cubic perovskite potassium nickel trifluoride, under biaxial strain of +0.75% in the (001) plane; r²SCAN; largest single-site spin moment (m$_{max}$) 1.705 μB; strain energy per atom 0.576 meV/atom; mean in-plane normal stress in the tension-positive convention 1.419 GPa [lab value: unstrained KNiF3 (perovskite, Pm-3m): ordered moment = 1.9 μB (for Ni, neutron diffraction)]
RuTiBa$_{4}$O$_{8}$ [Cmmm, No. 65]; rSCAN; largest single-site spin moment (m$_{max}$) 1.425 μB
OsRb$_{3}$S$_{4}$ [I4/mmm, No. 139]; HSE; largest single-site spin moment (m$_{max}$) 0.824 μB
CrLi$_{2}$Br$_{4}$ [C2/m, No. 12], at the lattice parameters of Li$_{2}$CrCl$_{4}$; r²SCAN; largest single-site spin moment (m$_{max}$) 3.744 μB
VHf$_{2}$S$_{2}$Se$_{4}$ [P$\bar{3}$m1, No. 164], +1.6% strain along [0001], no Poisson relaxation; HSE06+D3(BJ); largest single-site spin moment (m$_{max}$) 1.317 μB; strain energy per atom 0.900 meV/atom; uniaxial tensile stress (negative in compression) 0.815 GPa
Zn$_{3}$Cr$_{3}$O$_{8}$ [R$\bar{3}$m, No. 166], uud state; GGA-PBEsol; largest single-site spin moment (m$_{max}$) 2.481 μB; relative energy (ferromagnetic start = 0) 22.34 meV per Cr atom; electronic DOS in a window of about ±0.4 eV centered on the Fermi energy 0.544 states/eV per atom; spin polarization near E$_{F}$ 27.02 %
LaCrO3 [Pnma]; r²SCAN (remark: not the ground state); largest single-site spin moment (m$_{max}$) 2.792 μB [lab value: ordered moment = 2.49 μB (powder, for Cr, neutron diffraction)]
FeLa$_{2}$LiO$_{6}$ [R$\bar{3}$, No. 148], +1.5% strain along [0001], no Poisson relaxation; LDA+U (remark: not the ground state); largest single-site spin moment (m$_{max}$) 2.539 μB; strain energy per atom 2.159 meV/atom; uniaxial tensile stress (negative in compression) 4.213 GPa
ilmenite-type manganese metagermanate [R$\bar{3}$, No. 148], -1.5% (0001) biaxial strain, out-of-plane dimension fixed; PBEsol+U; largest single-site spin moment (m$_{max}$) 4.598 μB [lab value: MnGeO3 (R-3): ordered moment = 4.6 μB (for Mn, at 4.2 K, by neutron diffraction, on a powder)]
GdSH [P4/nmm, No. 129], 4 GPa; GGA-PBEsol; largest single-site spin moment (m$_{max}$) 6.783 μB
FeBaTeO$_{6}$ [P312, No. 149]; LDA; largest single-site spin moment (m$_{max}$) 1.677 μB
MnYCsCl$_{6}$ [P312, No. 149]; r²SCAN; largest single-site spin moment (m$_{max}$) 4.535 μB